Calculations on In4PAs2Sb [Cm, #8] with LAK yield a calculated lowest direct bandgap of 0.335 eV.

Calculations on HfZr2TiO8 [C222] (C222 order with 100% unlike pairs) with r2SCAN meta-GGA yield an average volume per atom of 13.5 Å3/atom.

Calculations on Ge4SSe3 [Pm, #6] (-0.5% axial strain in the [001] direction) with rev-vdW-DF2 yield a calculated lowest direct bandgap of 1.010 eV.

Calculations on ZnHgSe2 [P-4m2, #115] with DFT-LDA (remark: doubtful) yield an elastic constant C44 of 30.44 GPa, a Poisson's ratio ν_H in the Hill approximation of 0.358, a polycrystalline longitudinal sound velocity of 3.572 km/s, a polycrystalline shear wave velocity of 1.679 km/s and a Θ_D (elastic) of 193.1 K.

Calculations on CrNb2CN2 [Immm] with DFT (PBEsol) yield an average volume per atom of 10.1 Å3/atom.

Calculations on CoAl3 [P4/mmm] with DFT (PBEsol) yield a density of electronic states g(E) within roughly 0.2 eV on either side of the Fermi level of 0.456 states/eV per atom and a mean Fermi speed of 5.710 10⁵ m/s.

With optB88-vdW, we obtain for zinc blende SiSn a harmonic average of the effective mass of holes over crystal directions of 0.065 m_0.

With PET-OMAD-S (machine-learned potential), we obtain for Pb2CGe [Pmn21, #31] a compression modulus of 56 GPa.

With DFT (PBE), we obtain for RbH [Fm-3m, #225] (lattice parameters set to KH values) a Hill shear modulus of 11.27 GPa, a VRH-averaged elastic modulus E of 28.90 GPa, an elastic constant C11 of 49.84 GPa, an elastic constant C12 of 8.18 GPa and an elastic constant C44 of 7.28 GPa.

Calculations on InGaP2 [P-4m2, #115] (lattice parameters set to InGaAs2 values) with PBE0 yield a calculated lowest direct bandgap of 1.278 eV. In the lab, unstrained Ga0.5In0.5P (alloy, F-43m) shows a band gap of 1.9 eV (298 K, direct, random alloy (disordered Ga/In)).

Calculations on GeTiO3 [R-3, #148] (under biaxial strain of -2% in the (0001) plane) with MS2 yield a harmonic average of the effective mass of holes over crystal directions of 0.576 m_0.

With rVV10, we obtain for a 2D sheet of BaSn3O4 (remark: doubtful) an E_vac − E_VBM of 5.30 eV.

With HSEsol, we obtain for monoclinic GaAlO3 (+1.6% axial strain in the [100] direction) a calculated E_gap of 5.12 eV. As measured, GaAlO3 (alloy, R-3c) has a band gap of 6.45 eV (film, XPS energy-loss onset).

Calculations on CuAlC2O6 [R-3, #148] with revPBE (remark: doubtful) yield a harmonic average of the effective mass of holes over crystal directions of 5.601 m_0.

With r2SCAN meta-GGA, we obtain for Li2O [Fm-3m] (+1.6% biaxial strain in the (111) plane) a strain energy of 2.389 meV atom⁻¹ and a direction-averaged in-plane stress σ_ip (positive for tension) of 2.983 GPa.

Calculations on β-Si3N4 (under biaxial strain of -0.75% in the (10-10) plane) with HSE06@PBE yield a calculated lowest direct bandgap of 6.138 eV. Experimentally, unstrained Si3N4 (Fd-3m) has a band gap of 4.85 eV (powder, soft X-ray emission and absorption).

Calculations on CaSrTi2O6 [Amm2, #38] (under biaxial strain of -3% in the (001) plane) with r2SCAN meta-GGA yield a calculated lowest direct bandgap of 3.034 eV.

Calculations on Co2VO3F3 [Pmn21] with PBE+U yield a lattice parameter along the a axis of 9.135 Å, a cell parameter along the b axis of 4.711 Å and a lattice parameter c of 4.736 Å.

Calculations on a 2D sheet of MoReS4 (uniaxial ε = -0.5% along the shortest lattice translation) with DFT (PBEsol) yield an electron work function of 4.53 eV.

With r2SCAN+D4, we obtain for Mg6N2PSb [P4/mmm] (-3.6% uniaxial strain along [110]) a strain energy of 12.82 meV atom⁻¹ and a uniaxial stress σ (positive in tension) of -7.654 GPa.

With rSCAN, we obtain for TiRuTe [F-43m, #216] (under biaxial strain of +3% in the (111) plane) a calculated E_gap of 0.78 eV.

Calculations on PbSnSSe [Pmm2] with DFT (PBE) yield a maximum first-shell bond length around tin of 3.163 Å.

With PBE+D3(BJ), we obtain for MgAl2SiO6 [P-3m1, #164] (under biaxial strain of -1.5% in the (0001) plane) an out-of-plane strain ε_⊥ for the (0001) orientation of 1.033 %.

With GW (G0W0 from PBE), we obtain for hexagonal La2O3 [P-3m1] a calculated lowest direct bandgap of 5.292 eV. When La2O3 (C-form, Ia-3) is measured, the optical gap is 5.6 eV (film, onset of strong absorption, UV absorption edge).